DFT results

TM run on Sn3O4 (space group P21/c), -1% uniaxial strain along [001] finished: theoretical band gap = 1.82 eV [measured: Sn3O4 (P21/c): band gap = 2.61 eV (nanostructure, diffuse reflectance)]
PBEsol run on B5N3PAs (space group Imm2) finished: theoretical band gap = 0.17 eV
PBEsol0 run on magnesium mercury sulfide (MgHg₃S₄) (space group P3m1, No. 156), shear strain of +6.75% between the [11̄00] and [0001] directions finished: theoretical band gap = 1.52 eV
r2SCAN run on Mo3Ru4Al (space group Cmmm), on the lattice of Ta3Ru4Al finished: theoretical band gap = 0.00 eV
HSE06 run on titanium iridium germanide (TiIrGe) (space group P6₃/mmc, No. 194) finished: theoretical band gap = 0.00 eV [measured: TiIrGe (Pnma): band gap = 0 eV (a metal, no gap)]
HSE06 run on YAg4Zn2 (space group I4/mmm) finished: theoretical band gap = 0.00 eV
HSE06 run on hafnium molybdenum germanide (HfMoGe) (space group Pnma, No. 62), (010) in-plane biaxial strain of +1% finished: theoretical band gap = 0.00 eV
r2SCANh run on strontium nickel chloride (SrNiCl₆) (space group R3̄m, No. 166) finished: theoretical band gap = 1.03 eV
HISS run on Zr₃Ti₃Ge₂As (space group P6̄2m, No. 189), (0001) in-plane biaxial strain of +1% finished: theoretical band gap = 0.00 eV
PBEsol+DMFT run on BaMn₂As₂O (space group P4/mmm, No. 123) finished: theoretical band gap = 0.00 eV
HSE06 run on alpha-germanium(II) telluride (space group R3m, No. 160), biaxially strained by -2.4% in the (101̄0) plane, cell otherwise fixed finished: theoretical band gap = 0.44 eV [measured: unstrained GeTe (R3m): optical gap = 0.8 eV (crystalline, approximate absorption edge, probably Burstein-shifted above the true gap)]
r2SCAN run on In2AlPSb2 (space group Imm2) finished: theoretical band gap = 0.45 eV
HSE06 run on barium trisulfide (BaS₃) (space group Cmcm, No. 63), using the BaSe₃ cell parameters finished: theoretical band gap = 2.19 eV [measured: BaS3 (P-421m): band gap = 2.51 eV (nanostructure, diffuse reflectance)]
evGW0@r2SCAN run on YTl2BiSe3S (space group Pm) finished: theoretical band gap = 1.10 eV
HSE06 run on ilmenite-type zinc metasilicate finished: theoretical band gap = 5.97 eV
HSE06 run on Ga₃Al₂P₃Sb₂ (space group R3m, No. 160), using the Ga₃Al₂P₃As₂ cell parameters finished: theoretical band gap = 0.61 eV
evGW0@r2SCAN run on Al₂BP₂As (space group P3m1, No. 156) finished: theoretical band gap = 1.90 eV
HSE06 run on calcium lead telluride (CaPb₂Te₃) (space group Immm, No. 71) finished: theoretical band gap = 1.56 eV
DSH+SOC run on barium copper oxide (BaCu₂O₂) (space group I4₁/amd, No. 141), shear strain of +6.75% between the [001] and [100] directions finished: theoretical band gap = 3.35 eV
HSE12s+SOC run on Co4PtAl5 (space group P4/mmm), +2.25% shear strain between [110] and [001] finished: theoretical band gap = 0.00 eV
QSGW run on O (space group P42/mnm), at 3 GPa finished: theoretical band gap = 8.52 eV
HSE06 run on hafnium zirconium vanadium nitride (Hf₂Zr₃VN₆) (space group P6̄2m, No. 189) finished: theoretical band gap = 0.00 eV
HISS+SOC run on Mo3Al2 (space group P4/mbm) finished: theoretical band gap = 0.00 eV
PBEsol run on La3TeS2 (space group P-3m1) finished: theoretical band gap = 0.00 eV
HSE06 run on Cd₃HgSTe₃ (space group P3m1, No. 156) finished: theoretical band gap = 0.64 eV
PBEsol run on lead chromium oxide (Pb₂CrO₄) (space group I4/mmm, No. 139) finished: theoretical band gap = 0.00 eV
PBE0-1/3 run on lithium hafnium nitride (LiHf₂N₃) (space group P3̄m1, No. 164) finished: theoretical band gap = 4.23 eV
HSE06 run on tantalum tungsten molybdenum carbide (Ta₂WMo₂C₅) (space group P3m1, No. 156) finished: theoretical band gap = 0.00 eV
r2SCAN+D3(BJ)+SOC run on BaZnTe₂O₇ (space group Ama2, No. 40), (001) in-plane biaxial strain of -3% finished: theoretical band gap = 2.55 eV
HSE06 run on W₂Cu₃Zn intermetallic (space group P4/mmm, No. 123), using the W₂Ir₃Zn cell parameters finished: theoretical band gap = 0.00 eV
HISS run on PbBrI (space group R3̄m, No. 166), under an applied pressure of 1 GPa finished: theoretical band gap = 3.00 eV
HSE06+D3(BJ) run on Hf₃SSe₂Te₃ (space group P3m1, No. 156), (0001) in-plane biaxial strain of -3% finished: theoretical band gap = 0.00 eV